{"compound": "Ba2Pd4PSi3", "space_group": "#99", "method": "DFT (PBE)", "mass per unit volume [g/cm3]": 6.713, "⟨d_NN⟩ [angstrom]": 2.694, "length of lattice vector a [angstrom]": 4.437, "c-axis lattice parameter [angstrom]": 10.25, "average distance from the Si site to its 5 nearest neighbors [angstrom]": 2.548}
{"compound": "Cd5HgS6", "space_group": "#156", "system": "+1.12% [0001]/[11-20] shear strain", "method": "Stillinger-Weber (force field)", "strain energy per atom [meV per atom]": 0.346, "shear component of the stress tensor [GPa]": 0.400}
{"compound": "ordered GaTe0.5Se0.5", "space_group": "#187", "method": "PET-OMat-S+D3(BJ) (machine-learned potential)", "compression modulus [GPa]": 29}
{"compound": "ordered Sn0.75Si0.25Te2", "space_group": "#164", "method": "PBE+D3(BJ)", "computed band-gap energy [eV]": 0.00}
{"compound": "Fe2Mn3Ni3", "space_group": "#115", "system": "in the Fe2Pt3Ni3 lattice", "method": "DFT (PBE)", "net magnetic moment μ [μB per atom]": 2.25}
{"compound": "Mn", "space_group": "#69", "system": "at p = 15 GPa", "method": "MEAM (force field)", "atomic volume [A^3/atom]": 11.4, "lab value": "Mn (I-43m) at ambient pressure: volume 12.21 Å³/atom (298 K, diffraction)"}
{"compound": "Zr4HfO10", "space_group": "R-3m", "system": "-1% biaxial strain in the (0001) plane", "method": "PET-OMAD-S (machine-learned potential)", "strain energy per atom [meV per atom]": 2.234, "mean biaxial stress (tension positive) [GPa]": -3.337}
{"compound": "Cd3ZnS4", "space_group": "Cm", "method": "optB88-vdW", "computed E_g^dir [eV]": 1.239}
{"compound": "InGaAlP3", "space_group": "#156", "method": "AM05", "computed band-gap energy [eV]": 1.14}
{"compound": "ordered InP0.25As0.25Sb0.5", "space_group": "#156", "method": "DFT (PBEsol)", "compression modulus [GPa]": 50}
{"compound": "cubic Li3Bi", "space_group": "#225", "system": "biaxially strained by +2.4% in the (001) plane", "method": "DFT (PBEsol)", "remark": "without LO-TO splitting", "highest optical phonon frequency at Γ [1/cm]": 328}
{"compound": "NbSe2", "system": "freestanding sheet, +3.6% in-plane biaxial strain", "method": "GFN1-xTB (tight binding)", "lowest optical phonon frequency at Γ (imaginary shown as negative) [1/cm]": 102.1}
{"compound": "WCS", "space_group": "#12", "method": "DFT (PBE)", "atomic volume [A^3/atom]": 12.0}
{"compound": "ordered Sr0.5Ca0.5GaHF4", "space_group": "#139", "system": "biaxially strained by -1% in the (100) plane", "method": "PET-OMat-S (machine-learned potential)", "strain energy per atom [meV per atom]": 1.304, "mean biaxial stress (tension positive) [GPa]": -1.564}
{"compound": "WC-type MoN", "system": "under uniaxial strain of +2% in the [1-100] direction, other dimensions fixed", "method": "PET-MAD-S 1.6 (machine-learned potential)", "lowest optical phonon frequency at Γ (imaginary shown as negative) [1/cm]": 291.4}
{"compound": "ordered In0.8Ga0.2Bi", "space_group": "#160", "system": "biaxially strained by +1.5% in the (0001) plane", "method": "DFT (PBE)", "strain energy per atom [meV per atom]": 3.136, "mean biaxial stress (tension positive) [GPa]": 0.819}